Computed values

## (10-10)-oriented rhombohedral barium bismuthate surface [R-3], 7.1 Å thick film
vdW-DF3-opt2 results
EA: 4.23 eV

## (100)-oriented W7Ag surface [Cmmm], 7.9 Å thick film
r2SCAN results
surface energy per unit area: 3.54 J/m^2

## molybdenum trioxide [Cc]
HSE06+BSE results
Eb (lowest direct exciton): 0.570 eV

## Ge2Bi2Se5 [P-3m1], sheet, 1 layer
MS0 results
ionisation energy: 5.54 eV

## (110)-oriented Cd2ZnSSe2 surface [Cmc2_1], 6.2 Å thick film
HISS results
calculated electronic band gap: 2.96 eV

## CaRh2 [Fd-3m]
r2SCAN results
unit-cell parameter a: 7.511 angstrom
expt.: a = 7.533 Å (powder)

## ScInTe3 [Cc], manganese at the scandium position, 1 out of 6
r2SCAN results
remark: doubtful: the moment doesn't fit the electron count, so bands are partly filled on this k-mesh
total magnetization of the cell: 4.143 μ_B
highest spin moment of any atom: 4.325 μ_B

## SrMg5 [P4/mmm]
HSE06 results
mean density of states in a window of roughly ±0.4 eV centred on EF: 0.415 states/eV per atom

## silicon monotelluride [Cmc2_1]
LDA results
remark: doubtful: it relaxed to a cell whose proportions differ from the given one's by over 8%
volume per atom: 26.4 Å^3/atom

## Sc5BiTe4 [Immm], neutral Bi-on-Sc antisite (site 2 of 3), 30-atom cell, from the pure elements
LDA results
remark: doubtful: it includes the strain energy of another functional's geometry
E_form: 2.45 eV

## (10-10)-oriented TiPdSi surface [P-62m], 9.2 Å thick film
r2SCAN results
mean density of states in a window of roughly ±0.2 eV centred on EF: 0.805 states/eV per atom

## CaCu3Ge4O12 [Im-3]
HSE06 results
polycrystalline shear modulus in the Voigt-Reuss-Hill approximation: 141.7 GPa
Young's modulus (Voigt–Reuss–Hill average): 354.6 GPa
C11: 432.6 GPa
C12: 140.2 GPa
C44: 138.8 GPa
highest spin moment of any atom: 0.754 μ_B
expt.: ordered moment 1.1 μB (polycrystal, for Cu, 5 K, SQUID saturation magnetization per Cu)